{"compound": "CdLiRbO2", "space_group": "P3m1, trigonal", "method": "r2SCAN meta-GGA", "computed minimum direct band gap [eV]": 1.744}
{"compound": "scheelite VScO4", "system": "+1.5% biaxial (001) strain at constant perpendicular cell length", "method": "MS-B86bl", "computed minimum direct band gap [eV]": 2.591, "measured": "unstrained VScO4 (I41/amd): optical gap 3.49 eV (77 K, lowest band of the luminescence excitation spectrum)"}
{"compound": "Al2NP", "space_group": "P3m1, trigonal", "method": "CAM-B3LYP", "computed minimum direct band gap [eV]": 3.603}
{"compound": "Al2GeSe", "space_group": "I-42d, tetragonal", "system": "+3% biaxial (001) strain at constant perpendicular cell length", "method": "HSE06 hybrid DFT", "computed minimum direct band gap [eV]": 1.857}
{"compound": "NaBaHgBi", "space_group": "F-43m", "method": "HSE06 hybrid DFT", "computed minimum direct band gap [eV]": 1.090}
{"compound": "SiSSe", "space_group": "C2/m, monoclinic", "system": "-4.5% biaxial (001) strain at constant perpendicular cell length", "method": "r2SCAN+D3(BJ)", "computed minimum direct band gap [eV]": 2.741}
{"compound": "HfNa2As2", "space_group": "P-3m1, trigonal", "system": "lattice parameters set to Na2ThAs2 values", "method": "M06-SX", "computed minimum direct band gap [eV]": 1.372}
{"compound": "Mg4TaNbN6", "space_group": "Cm", "method": "DD-RSH-CAM", "computed minimum direct band gap [eV]": 4.849}